Crystal & Space group & System & lab value & Method & Remark & Result \\
\hline
rhombohedral AsPSeTe$_{2}$ & No. 160 & - & - & PBE+D3(BJ) & - & bulk modulus 45 GPa \\
tetragonal ZrGeN$_{2}$ & No. 123 & - & - & PBEsol & without LO-TO splitting & highest zone-center phonon 457 cm-1 \\
monoclinic LuScTa$_{2}$O$_{8}$ & No. 8 & -3% uniaxial strain along [100], other dimensions held & - & PW91 & - & energy relative to the unstrained cell 10.12 meV/atom; uniaxial stress, positive in tension -7.556 GPa \\
trigonal H$_{2}$CdO$_{2}$ & No. 156 & - & - & HSE06 & doubtful: it includes the strain energy of another functional's geometry & energy relative to the P-3m1 structure 196.9 meV/atom \\
orthorhombic ordered Sn$_{0.5}$Ge$_{0.25}$Si$_{0.25}$O$_{2}$ & No. 44 & - & - & revTPSS & - & formation energy -1.92 eV/atom \\
epsilon-ZrH2 & I4/mmm & - & - & PBEsol & - & elastic Debye temperature 388.7 K \\
monoclinic PtPdFe$_{2}$ & No. 12 & - & - & SevenNet-0 (machine-learned potential) & - & volume 13.9 Å³/atom \\
orthorhombic ordered In$_{0.2}$Ga$_{0.8}$N & No. 44 & - & In0.2Ga0.8N (alloy, P63mc): band gap = 2.66 eV (film, 45 nm, band-edge photoluminescence peak) & PBE & - & computed smallest direct gap 0.840 eV \\
hexagonal TaRuC$_{2}$ & No. 187 & at 3 GPa & - & PBE & - & volume 10.5 Å³/atom \\
tetragonal In$_{2}$AlP$_{2}$Sb & No. 119 & - & - & PBE & - & volume 27.2 Å³/atom \\
WMoAl10 & P312 & at 4 GPa & - & PBE & - & density of states within about 0.4 eV of the Fermi level 0.176 states/eV per atom \\
ordered InTe$_{0.25}$S$_{0.25}$Se$_{0.5}$ & - & sheet & - & PBE+D4 & doubtful & electron affinity 4.41 eV \\
body-centered cubic Ni & - & - & Ni (Fm-3m): volume = 10.94 Å³/atom (diffraction) & PBEsol & - & volume 10.6 Å³/atom \\
cubic ordered Si$_{0.125}$Ge$_{0.875}$ & No. 215 & -1% biaxial strain in the (110) plane & - & Tersoff (force field) & without LO-TO splitting & highest zone-center phonon 423 cm-1 \\
monoclinic SnWSe$_{4}$ & No. 10 & at 3 GPa & - & r2SCAN & - & density of states within about 0.2 eV of the Fermi level 0.359 states/eV per atom \\
hexagonal Co$_{2}$RhNiP$_{2}$ & No. 189 & - & - & PBE & - & lattice constant a 6.024 Å; lattice constant c 6.682 Å; density 8.098 g/cm³; mean distance to the nearest neighbour 2.274 Å; shortest distance from Co to its first shell of neighbours 2.345 Å; longest distance from Co to its first shell of neighbours 2.975 Å \\
rhombohedral ZrTaW$_{2}$Mo$_{4}$ & No. 166 & - & - & EAM (force field) & - & shear modulus (Hill average) 105.2 GPa; Young's modulus (Hill average) 275.5 GPa; elastic constant C11 384.9 GPa; elastic constant C12 173.3 GPa; elastic constant C13 165.9 GPa; elastic constant C33 395.9 GPa \\
trigonal Al$_{2}$MoO$_{6}$ & No. 162 & - & - & vdW-DF-C09 & - & electron effective mass 1.66 m_e \\
CdI2-type FeI$_{2}$ & - & +2% uniaxial strain along [11-20], other dimensions held & - & r2SCAN+rVV10 & - & computed band gap 0.00 eV \\
ordered WTe$_{0.5}$Se$_{1.5}$ & - & sheet & - & PET-OMAD-S (machine-learned potential) & - & lowest optical phonon at the zone centre (negative if imaginary) 90.85 cm⁻¹ \\
orthorhombic Ca$_{4}$Ni$_{6}$WO$_{16}$ & No. 42 & - & - & PBE+U & - & largest spin moment on one atom 2.070 μB \\
rhombohedral CoNi$_{3}$Si$_{4}$ & No. 146 & +2% uniaxial strain along [0001] & - & LDA (VWN) & - & density of states within about 0.2 eV of the Fermi level 0.296 states/eV per atom \\
trigonal InPO$_{4}$ & No. 152 & - & InPO4 (Cmcm): volume = 11.75 Å³/atom (diffraction) & SevenNet-0 (machine-learned potential) & - & volume 15.4 Å³/atom \\
orthorhombic ordered W$_{0.25}$Mo$_{0.75}$Se$_{2}$ & No. 25 & - & - & PBE+D3(BJ) & - & longest distance from W to its first shell of neighbours 2.532 Å \\
monoclinic GaAl$_{2}$N$_{3}$ & No. 6 & +1% uniaxial strain along [010], other dimensions held & GaAl2N3 (alloy, P63mc): band gap = 4.87 eV (film, optical transmittance and reflectance) & HSE06@PBE & - & computed smallest direct gap 4.238 eV \\
orthorhombic ordered W$_{0.5}$Mo$_{0.5}$N & No. 25 & - & - & LDA & - & density of states within about 0.2 eV of the Fermi level 0.532 states/eV per atom; mean Fermi velocity 5.344 10⁵ m/s \\
Sr2TiRuO6 & P4/mmm & at 1.5 GPa & - & HSE06 & - & largest spin moment on one atom 1.433 μB \\
L10 FePt & - & -1% biaxial strain in the (001) plane & unstrained FePt (P4/mmm): net moment = 1.7 μB/atom & LDA & - & magnetic moment 1.49 μB/atom \\
orthorhombic PrNi$_{6}$Zn$_{6}$ & No. 71 & - & - & PBE & - & lattice constant a 4.969 Å; lattice constant b 8.387 Å; lattice constant c 8.669 Å \\
rhombohedral MnCdTe$_{2}$ & No. 160 & spins ferromagnetic & - & mBJ & - & magnetic moment 1.25 μB/atom \\
HfO2 & I41/amd & on the lattice of TiO2 & HfO2 (phase not stated): static permittivity = 25 (gate dielectric) & PBEsol & - & static dielectric constant 15.1 \\
SiSn & F-43m & - & - & GFN1-xTB (tight binding) & - & shear modulus (Hill average) 24.07 GPa; Young's modulus (Hill average) 64.14 GPa; elastic constant C11 85.49 GPa; elastic constant C12 52.87 GPa; elastic constant C44 31.25 GPa; Poisson's ratio (Hill average) 0.332 \\